{"compound": "defect chalcopyrite ZnGa2Te4", "space_group": "I-4", "method": "DFT-PBEsol", "bulk modulus [GPa]": 35, "measured": "ZnGa2Te4 (alloy, I-42m): bulk modulus 39.8 GPa (295 K, diamond-anvil X-ray diffraction to 12.1 GPa)"}
{"compound": "CuAu-ordered GaAlN₂", "method": "GW (G0W0@PBE)", "calculated energy band gap [eV]": 4.31}
{"compound": "ferroelectric LiNbO₃", "method": "HSEsol", "calculated energy band gap [eV]": 4.95, "measured": "optical gap 3.94 eV (ferroelectric, congruent, UV-VIS absorption)"}
{"compound": "cristobalite-type BAsO4", "space_group": "I-4", "system": "at 2.5 GPa", "method": "PET-OMat-S (machine-learned potential)", "orientation-averaged phonon thermal conductivity at 300 K [W/m-K]": 45.42, "κL perpendicular to c at 300 K [W/m-K]": 46.40, "κL along the c axis at 300 K [W/m-K]": 43.45, "isotropic average of the lattice thermal conductivity tensor at 300 K in the absence of isotopic disorder [W/m-K]": 45.57}
{"compound": "cubic BAs", "method": "DFT (LDA)", "νH": 0.154, "empirically predicted hardness HV [GPa]": 20.01, "aggregate compressional wave velocity VP [km/s]": 7.805, "polycrystalline transverse sound velocity [km/s]": 4.991, "θD from elastic constants [K]": 687.8, "measured": "Poisson's ratio 0.22 (cubic), Knoop hardness 19 GPa, Debye temperature 800 K (zincblende)"}
{"compound": "VWN2", "space_group": "Imm2", "method": "RPBE", "calculated energy band gap [eV]": 0.00}
{"compound": "L12 Pt3In", "space_group": "Pm-3m", "system": "-0.5% biaxial strain in the (001) plane", "method": "DFT-PBEsol", "bulk resistivity at room temperature [μΩ-cm]": 19.6}
{"compound": "Heusler TiCu₂In", "space_group": "Fm3̄m", "method": "DFT-PBEsol", "c44 [GPa]": 91.42, "νH": 0.330, "aggregate compressional wave velocity VP [km/s]": 4.996, "polycrystalline transverse sound velocity [km/s]": 2.519, "θD from elastic constants [K]": 343.8}
{"compound": "LaI₂", "space_group": "Fm3̄m", "method": "PET-MAD-S 1.6 (machine-learned potential)", "volume [A^3/atom]": 39.6, "measured": "LaI2 (I4/mmm): volume 35.81 Å³/atom (diffraction)"}
{"compound": "stishovite (SiO2)", "space_group": "P42/mnm", "method": "HSE06@PBE", "calculated minimum vertical band gap [eV]": 7.540, "measured": "optical gap 8.75 eV (single crystal, 290 K, optical absorption threshold)"}
{"compound": "ScGaN2", "space_group": "R-3m", "system": "+2% biaxial strain in the (0001) plane", "method": "PBEsol on HSE06 bands+SOC", "remark": "doubtful", "directionally averaged electron mobility at 300 K [cm² V⁻¹ s⁻¹]": 233.8, "mean electron mobility in the plane of strain at 300 K [cm² V⁻¹ s⁻¹]": 228.1, "out-of-plane electron mobility at 300 K under in-plane strain [cm² V⁻¹ s⁻¹]": 245.1, "p-type carrier mobility at 300 K (orientational average) [cm² V⁻¹ s⁻¹]": 104.8, "mean μp within the strained plane at T = 300 K [cm² V⁻¹ s⁻¹]": 39.14, "mobility of holes along the normal to the strained plane at T = 300 K [cm² V⁻¹ s⁻¹]": 236.0}
{"compound": "Ti₂CO", "space_group": "R3̄m", "method": "DFT-PBEsol", "θD from elastic constants [K]": 817.3}
{"compound": "MgCNi3", "space_group": "Pm-3m", "system": "at 6 GPa", "method": "DFT-PBEsol", "volume [A^3/atom]": 10.4}
{"compound": "rock-salt CaSe", "system": "biaxially strained by -1.2% in the (001) plane", "method": "SevenNet-0 (machine-learned potential)", "volume [A^3/atom]": 26.1}
{"compound": "fcc Pd", "system": "applied [110]–[001] shear of +3.38%", "method": "DFT-PBEsol", "λep": 0.355, "electron MFP at 300 K [nm]": 7.666}
{"compound": "MgZn₂Te₃", "space_group": "P3m1", "method": "DFT-PBEsol", "remark": "without LO-TO splitting", "highest Γ-point phonon frequency [cm-1]": 277}